tetragonal V2CrMo3Mn6 (space group I4mm, #107), P = 3 GPa / MACE-MPA-0 (machine-learned potential) / volume 12.5 Å^3/atom
Nb3Sb2 (space group R-3m), at 4 GPa / PET-OMat-S (machine-learned potential) / volume 20.9 Å^3/atom
rhombohedral ScInGaTiO6 (space group R3, #146) / DFT-PBEsol / volume 11.2 Å^3/atom
Ti3W3C4 (space group P3m1) / DFT-PBEsol / volume 12.0 Å^3/atom
orthorhombic TiAg6Al5 (space group Cmmm, #65) / DFT-PBEsol / volume 16.2 Å^3/atom
trigonal VMoSiC3 (space group P3m1, #156) / PET-MAD-S 1.6 (machine-learned potential) / volume 11.5 Å^3/atom
rhombohedral H4SnNBr3 (space group R3, #146) / DFT-PBEsol / volume 20.9 Å^3/atom
tetragonal MgAg2SnS4 (space group I-42m, #121) / WC / volume 23.7 Å^3/atom
tetragonal Tl2VSCl5 (space group I4mm, #107) / DFT-r2SCAN / volume 25.4 Å^3/atom
orthorhombic ordered Al2Se2Te0.5S0.5 (space group Pmm2, #25), under biaxial strain of -1.5% in the (100) plane / CHGNet 0.3.0 (machine-learned potential) / volume 27.6 Å^3/atom
tetragonal Nb3MnFe2 (space group P4/mmm, #123) / DFT-PBEsol / volume 13.9 Å^3/atom
Au3Sn (space group I4/mmm) / DFT-r2SCAN / volume 19.1 Å^3/atom
monoclinic barium antimonate (space group C2/c, #15) / DFT-PBEsol (remark: doubtful: it relaxed to a cell whose proportions differ from the given one's by over 8%) / volume 15.4 Å^3/atom [experimental value: BaSb2O6 (P-31m): volume = 15.59 Å³/atom (294 K, diffraction)]
Pd6SbTe2 (space group I4mm), at 2.5 GPa / DFT-PBEsol / volume 18.2 Å^3/atom
orthorhombic PuCoC2 (space group Amm2, #38) / vdW-DF2 / volume 13.5 Å^3/atom
trigonal Co2NiSi2 (space group P3m1, #156) / DFT-PBEsol / volume 12.3 Å^3/atom
rhombohedral Ca2TaHfO6 (space group R3, #146) / MACE-MPA-0 (machine-learned potential) / volume 13.0 Å^3/atom
hexagonal MgCuSe2 (space group P-6m2, #187) / PET-MAD-S 1.6 (machine-learned potential) / volume 22.0 Å^3/atom
Ca2B2SiO7 (space group P-421m), +2% uniaxial strain along [100] / DFT-PBEsol / volume 10.2 Å^3/atom [experimental value: unstrained Ca2B2SiO7 (P-421m): volume = 10.19 Å³/atom (diffraction)]
tetragonal Hf2MnPt9 (space group P4/mmm, #123), collinear AFM, moments changing sign from one (100) plane to the next / DFT-PBEsol / volume 15.4 Å^3/atom
tetragonal NiAl2B2 (space group P4/mbm, #127) / DFT-PBEsol / volume 9.6 Å^3/atom
monoclinic ordered ZnS0.5Se0.25Te0.25 (space group Pm, #6), under biaxial strain of -1.6% in the (001) plane / DFT-r2SCAN / volume 22.1 Å^3/atom
tetragonal Sc4PTe4 (space group I4/m, #87) / PET-OMat-S (machine-learned potential) / volume 26.6 Å^3/atom
Ta4Nb7 (space group P-1), -0.5% biaxial strain in the (001) plane / PET-MAD-S 1.6 (machine-learned potential) / volume 18.2 Å^3/atom
orthorhombic PdPtNi4B2 (space group Amm2, #38) / DFT-r2SCAN / volume 10.3 Å^3/atom
CdScPdNi (space group F-43m) / r²SCAN-L / volume 16.5 Å^3/atom
tetragonal MgLi2SnS4 (space group P-42m, #111) / SOGGA / volume 21.5 Å^3/atom
thoreaulite (Ta2SnO6) / DFT-HSE06 / volume 13.0 Å^3/atom [experimental value: Ta2SnO6 (Cc): volume = 12.85 Å³/atom (diffraction)]
tetragonal CoPt3Al2 (space group P4mm, #99) / MACE-MPA-0 (machine-learned potential) / volume 14.0 Å^3/atom
rhombohedral In3Al2N4Sb (space group R3m, #160) / DFT-PBEsol / volume 16.4 Å^3/atom
La2CuP2O (space group C2/m), -1.5% biaxial strain in the (001) plane / MACE-MPA-0 (machine-learned potential) / volume 19.7 Å^3/atom
Ba4MgAgSn4 (space group Cm) / DFT-r2SCAN / volume 34.9 Å^3/atom